Computed values

With PBE+D3(BJ), we obtain for AgInTe<sub>2</sub> chalcopyrite a cell volume per atom of 33.2 A^3/atom. Measurements on it find a volume of 33.02 Å³/atom (diffraction). With r2SCAN+D3(BJ), we obtain for AlSb in F-43m a cell volume per atom of 29.1 A^3/atom. Measurements on AlSb (F-43m) find a volume of 28.86 Å³/atom (diffraction). With r2SCAN, we obtain for AuCu3-type Ga<sub>3</sub>Lu a cell volume per atom of 18.1 A^3/atom. In experiments on it, the volume is 18.11 Å³/atom (diffraction). Calculations on FeB-type SiTi with PBEsol yield a cell volume per atom of 14.5 A^3/atom. Calculations on LiNO₂ in Imm2, no. 44 with SevenNet-l3i5 (machine-learned potential) yield a cell volume per atom of 10.8 A^3/atom. With LDA, we obtain for Ge<sub>4</sub>Se<sub>3</sub>Sn<sub>2</sub>Te<sub>3</sub> in Cm a cell volume per atom of 25.5 A^3/atom. Calculations on ordered Al<sub>0.75</sub>Ga<sub>0.25</sub>Te<sub>0.75</sub>Se<sub>0.25</sub> in Immm with WC yield a cell volume per atom of 23.8 A^3/atom. Calculations on ordered Sn<sub>0.5</sub>Si<sub>0.5</sub>C in P6<sub>3</sub>mc with PBE yield a cell volume per atom of 13.3 A^3/atom. Calculations on Si<sub>4</sub>TaTi in C2/m with MACE-MPA-0 (machine-learned potential) yield a cell volume per atom of 14.5 A^3/atom. With PBEsol, we obtain for CHf<sub>2</sub>N<sub>3</sub>Zr<sub>2</sub> in I4/mmm a cell volume per atom of 11.8 A^3/atom. Calculations on CuAu-I Al<sub>0.5</sub>In<sub>0.5</sub>As with PBEsol yield a cell volume per atom of 25.4 A^3/atom. Calculations on Al<sub>7</sub>MnZr<sub>4</sub> in Amm2 with MACE-MPA-0 (machine-learned potential) yield a cell volume per atom of 17.4 A^3/atom. With PET-OMat-S (machine-learned potential), we obtain for Ni<sub>2</sub>Pt in I4/mmm a cell volume per atom of 12.5 A^3/atom. Calculations on NaH in Fm-3m with PET-OMAD-S (machine-learned potential) yield a cell volume per atom of 13.8 A^3/atom. In experiments on it, the volume is 14.53 Å³/atom (diffraction). Calculations on LaPb<sub>2</sub>Sn in P4/mmm with PBE yield a cell volume per atom of 29.9 A^3/atom. Calculations on ordered Ga<sub>0.25</sub>Al<sub>0.75</sub>P<sub>0.25</sub>As<sub>0.75</sub> in R3m with PBE yield a cell volume per atom of 22.9 A^3/atom.